In the lab, CuRbO2 (Cmcm) shows a volume of 19.50 Å³/atom (diffraction).
Task: estimate the r²SCAN+U result for orthorhombic CuRbO2 [Pmmm].
Answer: volume per atom 16 A^3/atom